DFT results

At the LDA level, AuCu3-type Al3U shows a net moment of 0.0 μB/atom.
At the LDA level, Fe2NiB2 (P4/mbm) shows a net moment of 0.4 μB/atom.
According to r²SCAN-L, MnTeS2 (#166) (+1% biaxial strain in the (0001) plane) has a net moment of 0.5 μB/atom.
At the r²SCAN+D3(BJ) level, barium vanadium iodide (BaVI4) (#10) (spins up-up-down) shows a net moment of 0.2 μB/atom.
According to optB88-vdW, TiCrIrZn (F-43m) (-2% uniaxial strain along [001]) has a net moment of 0.7 μB/atom.
According to r²SCAN, LuMn2Al5 intermetallic (#139) has a net moment of 0.0 μB/atom.
At the revTPSS level, HfMnRhCo intermetallic (#216) shows a net moment of 1.3 μB/atom.
According to MGGAC, rubidium copper nickel chloride (Rb2CuNiCl6) (#164) (-1% biaxial strain in the (0001) plane) has a net moment of 0.3 μB/atom.
According to PBEsol, CePt2Zn3 intermetallic (#191) (remark: doubtful) has a net moment of 0.1 μB/atom.
According to mBEEF, Fe5Ge (P-3m1) (spins ferromagnetic) has a net moment of 2.1 μB/atom.
At the PBEsol level, Fe2Co3Pt intermetallic (#164) (+1.2% uniaxial strain along [0001]) shows a net moment of 1.8 μB/atom.
According to r²SCAN, Sc3HfCo4 intermetallic (#47) (spins ferromagnetic) has a net moment of 0.2 μB/atom.
At the LDA level, IrCo5Ag2 intermetallic (#38) (+1% uniaxial strain along [001]) shows a net moment of 1.2 μB/atom.
According to rev-vdW-DF2, vanadium manganese telluride (VMn3Te8) (#166) has a net moment of 0.8 μB/atom.
At the PBEsol level, MnB2GeO6 (#148) (spins alternating (10-10) planes) shows a net moment of 0.0 μB/atom.
At the MS-B86bl level, CrAg5 (Cmmm) (spins parallel) shows a net moment of 0.7 μB/atom.
At the WC level, D022 Pt3V (-3% uniaxial strain along [001]) shows a net moment of 0.1 μB/atom. As measured, unstrained Pt3V (I4/mmm) has a saturation moment per atom of 0.025 μB (4.2 K, high-field magnetization to 150 kOe).
According to HSE06, W2CrTe4Se2 (P3m1) (spins alternating (10-10) planes) has a net moment of 0.0 μB/atom.
At the HSE06 level, CoNi4Al5 intermetallic (#156) (-1.2% biaxial strain in the (0001) plane) shows a net moment of 0.2 μB/atom.
At the PBEsol level, Ba4Sr6CoPd intermetallic (#47) shows a net moment of 0.1 μB/atom.
At the HSE06+D3(BJ) level, FeWCl7 (P1) shows a net moment of 0.3 μB/atom.
At the r²SCAN level, rock-salt BiPu shows a net moment of 2.5 μB/atom.
According to PBEsol, Fe2Co5Ni5 intermetallic (#12) (-0.5% biaxial strain in the (010) plane) has a net moment of 1.4 μB/atom.
At the HSE06 level, hafnium tantalum vanadium oxide (HfTa2VO8) (#21) shows a net moment of 0.2 μB/atom.